Computed values

Compound & Symmetry & Case & Functional & Volume [Å³/atom] & lab value \\
\hline
RhAsSe & P213 & at 20 GPa & PBEsol & 15.6 & - \\
cubic AlAs & - & +0.5% biaxial strain in the (111) plane & r2SCAN & 23.0 & unstrained AlAs (F-43m): volume = 22.67 Å³/atom (diffraction) \\
In5Al3Sb8 & Cm & - & PBEsol & 32.4 & - \\
TiCo$_{2}$Al$_{3}$ & No. 123 & - & PBEsol & 12.7 & - \\
Zr$_{3}$Ga$_{5}$ & No. 47 & - & r2SCAN+SOC & 18.0 & - \\
wurtzite MgSe & P63mc & -0.75% uniaxial strain along [11-20] & PBEsol & 26.1 & - \\
TiMoPtNi & Pmmm & - & LDA & 13.5 & - \\
Ca$_{2}$MgS$_{3}$ & No. 71 & - & rev-vdW-DF2 & 21.1 & - \\
costibite CoSbS & No. 31 & - & PBEsol & 16.5 & volume = 17.15 Å³/atom (diffraction) \\
copper mercury tin telluride Cu2HgSnTe4 & I-42m & - & SOGGA & 29.1 & - \\
KScS$_{2}$ & No. 164 & - & r2SCAN & 23.3 & KScS2 (R-3m): volume = 22.76 Å³/atom (292 K, diffraction) \\
TaSi$_{2}$ & No. 63 & - & r2SCAN+SOC & 14.9 & TaSi2 (P6422): volume = 14.47 Å³/atom (diffraction) \\
CaMg$_{7}$Se$_{8}$ & No. 216 & - & PBEsol+D3(BJ) & 26.8 & - \\
Heusler TiPd2Sn & Fm-3m & - & PBEsol & 16.2 & - \\
InGa2BSb3P & Cm & - & r2SCAN+SOC & 25.3 & - \\
In2SnS & I-42d & +0.75% biaxial strain in the (001) plane & PET-OMat-S (machine-learned potential) & 32.5 & - \\
Rb$_{2}$BiSbO$_{4}$ & No. 5 & - & LDA & 19.6 & - \\
V2NSb & P63/mmc & - & TPSS & 13.3 & - \\
NbMo$_{5}$ & No. 123 & - & MS-PBEl & 15.9 & - \\
AuS$_{2}$I & No. 20 & - & r2SCAN+D3(BJ) & 28.8 & - \\
Sc$_{2}$AsSe & No. 166 & - & r2SCAN & 20.5 & - \\
KAlO$_{2}$ & No. 164 & - & MS2 & 11.3 & KAlO2 (Pbca): volume = 14.35 Å³/atom (300 K, diffraction) \\
In$_{2}$Sn & No. 12 & - & PET-MAD-S 1.6 (machine-learned potential) & 26.6 & - \\
SrClBr & No. 11 & - & PBEsol & 31.7 & - \\